{"formula": "NbIrCo2", "sg": "P4/mmm, #123", "case": "(110) in-plane biaxial strain of -0.8%", "xc": "r2SCAN+rVV10", "atomic volume [Å3/atom]": 12.8}
{"formula": "PdNiCuAl", "sg": "I-4m2, #119", "xc": "DFT (LDA)", "atomic volume [Å3/atom]": 12.0}
{"formula": "Li2NaZnF6", "sg": "Fm-3m", "xc": "rMS-RPBEl", "remark": "doubtful: the average over energy may be far from the value at the Fermi level itself, and can even change the other way", "D(E) averaged from about 0.2 eV below to about 0.2 eV above EF [states/eV per atom]": 0.852}
{"formula": "In2Al2PSb3", "sg": "P3m1", "xc": "PET-MAD-S 1.6 (machine-learned potential)", "atomic volume [Å3/atom]": 29.7}
{"formula": "ordered Cs1.5K0.5Pb2O3", "sg": "R3, #146", "xc": "MACE-MPA-0 (machine-learned potential)", "formation energy [eV atom⁻¹]": -1.35}
{"formula": "BaSrLaRuO6", "sg": "R3, #146", "case": "+1.5% [11-20] uniaxial strain", "xc": "hybrid DFT (HSE06)", "remark": "not the ground state", "net magnetic moment μ [Bohr magnetons per atom]": 0.30}
{"formula": "CaInSiH", "sg": "P3m1, #156", "xc": "optB88-vdW", "remark": "without LO-TO splitting", "ω_max(Γ) [cm⁻¹]": 1092}
{"formula": "Rb2PdS2", "sg": "Immm", "xc": "WC", "theoretical VBM–CBM gap [eV]": 1.01}
{"formula": "MgCdZnS3", "sg": "R3m, #160", "xc": "hybrid DFT (HSE06)", "theoretical lowest direct bandgap [eV]": 2.873}
{"formula": "ordered Mg0.4Cd0.6Te", "sg": "R3m, #160", "xc": "hybrid DFT (HSE06)", "theoretical lowest direct bandgap [eV]": 1.982, "experimental value": "Mg0.4Cd0.6Te (alloy, F-43m): band gap 2.35 eV (film, 5 K)"}
{"formula": "1T-TiSe2", "xc": "rVV10", "atomic volume [Å3/atom]": 22.4, "experimental value": "volume 21.60 Å³/atom (diffraction)"}
{"formula": "Al2O3", "sg": "R3m, #160", "case": "(10-10) in-plane biaxial strain of +2.4%", "xc": "PET-MAD-S 1.6+D3(BJ) (machine-learned potential)", "atomic volume [Å3/atom]": 9.2, "experimental value": "unstrained Al2O3 (R-3c): volume 8.49 Å³/atom (298 K, diffraction)"}
{"formula": "BaAl2Se4", "sg": "I422", "xc": "TASK", "remark": "doubtful", "harmonic average of the effective mass of holes over crystal directions [mₑ]": 1.702}
{"formula": "stannite Cu2CdSnSe4", "sg": "I-42m", "case": "+4.5% uniaxial strain along [001], other dimensions held", "xc": "DFT-PBEsol", "strain energy [meV atom⁻¹]": 11.49, "tension-positive uniaxial stress [GPa]": 3.340}
{"formula": "HgMg3Te4", "sg": "P-43m", "xc": "DD-r2SCANH", "theoretical VBM–CBM gap [eV]": 2.33}
{"formula": "hcp Rb", "xc": "DFT-PBEsol", "D(E) averaged from about 0.2 eV below to about 0.2 eV above EF [states/eV per atom]": 0.880, "Fermi velocity averaged over the Fermi surface [10⁵ m/s]": 7.094, "Hill shear modulus [GPa]": 0.85, "aggregate Young's modulus Y (VRH) [GPa]": 2.34, "structural energy difference ΔE relative to the bcc phase [meV atom⁻¹]": 2.34, "νH": 0.367, "experimental value": "Rb (bcc, Im-3m): shear modulus 0.91 GPa, Young's modulus 2.35 GPa (298 K), Poisson's ratio 0.3 (298 K)"}